α-MgCl2 [R-3m] by optPBE-vdW (remark: without LO-TO splitting) → top zone-centre optical mode 337 cm^-1
FrLaO2 [P6_3/mmc] by SG4 → one-third of the trace of the high-frequency dielectric tensor 4.446, long-wavelength index of refraction (isotropic average) 2.109, signed birefringence (n_ε − n_ω) -0.071
TiRhCu2Al8 [P422] by optB88-vdW → volume per atom 16.3 Å^3/atom
ZrMoS4 [Pm] by rVV10 → density of states N(E) averaged over approximately E_F ± 0.4 eV 0.614 states/eV per atom, maximum zone-centre phonon frequency ω_max of the modelled cell 367.8 cm^-1
Ba2IrPdO6 [Fm-3m], on the lattice of Ba2IrNiO6 by LDA (remark: doubtful: a missing or small moment may come from starting with too little spin, or none) → largest on-site spin moment 0.000 μB
Hf2InC (hafnium indium carbide) [R3m] by PBEsol → density of states N(E) averaged over approximately E_F ± 0.2 eV 0.238 states/eV per atom, average electron speed at the Fermi level 6.196 10⁵ m/s
ZrTiCo2Si2 [Imma] by PBEsol → formation energy -0.85 eV/atom
Ba2ZrNbO6 [Fm-3m] by r2SCAN → volume per atom 14.3 Å^3/atom
Ca3MgCdAl [I4/mmm] by HSE06 → incompressibility 31 GPa
GaAl2P2As [I-4m2] by PBEsol+D3(BJ) (remark: doubtful) → electron effective mass 0.32 m₀
W3Ti [Fm-3m] by HISS → average electron speed at the Fermi level 6.823 10⁵ m/s
Mg2HfO4 [Pbam] by r2SCAN → lowest optical phonon frequency at Γ (imaginary shown as negative) 75.56 cm^-1, average κ_L at 300 K 6.346 W/mK, directionally averaged lattice thermal conductivity at 300 K without isotope scattering 6.389 W/mK
Ba2AuO2Br [R-3m] by PET-OMAD-S (machine-learned potential) → elastic constant C44 9.70 GPa, Poisson's ratio (Hill) 0.366, longitudinal sound speed in the polycrystalline material 3.157 km s⁻¹, transverse elastic wave velocity in the polycrystal 1.452 km s⁻¹, Debye temperature from elastic constants 163.4 K
V4AuCuC2 [P-6m2] by SCAN (remark: doubtful: it includes the strain energy of another functional's geometry) → formation energy -0.37 eV/atom
Fe3GaPb2 [P6/mmm] by PBEsol+DMFT → largest long-lived d-shell local moment in the paramagnetic state 2.080 μB, maximum equal-time d-shell moment 2.505 μB
CuHg2GaTe4 [I-42m] by optB88-vdW → theoretical band gap 0.00 eV
In2GaN3 [P3m1] by r2SCAN (remark: without LO-TO splitting) → top zone-centre optical mode 673 cm^-1
Mg5ZnO6 [P-6m2], (11-20)-plane biaxial strain: +2%, cell clamped out of plane by r2SCAN → avg. NN distance r_NN 2.027 angstrom, shortest bond length from Mg to its first coordination sphere 2.027 angstrom, distance from magnesium to the furthest atom in its first coordination sphere 2.158 angstrom
AlBN2 [R3m], at 6 GPa by PBEsol → lowest optical phonon frequency at Γ (imaginary shown as negative) 301.0 cm^-1, one-third of the trace of the high-frequency dielectric tensor 4.802, long-wavelength index of refraction (isotropic average) 2.191, signed birefringence (n_ε − n_ω) -0.007
β-mercuric sulfide [F-43m] by TM → volume per atom 26.0 Å^3/atom [measured: volume 25.05 Å³/atom (diffraction)]
Y2Sc2AlN5 [R3m] by CAM-B3LYP+SOC → lowest optical phonon frequency at Γ (imaginary shown as negative) 104.0 cm^-1
Ag2InAuSn2 [P-4m2] by r2SCAN+rVV10 → formation energy 0.06 eV/atom
CuHg2AlS4 [I-4] by r2SCAN+D4 → theoretical direct band gap 0.540 eV
HfZr3Ge2N2 [P3m1], fixed HfZr3Sn2N2 cell by PBEsol → density of states N(E) averaged over approximately E_F ± 0.2 eV 0.415 states/eV per atom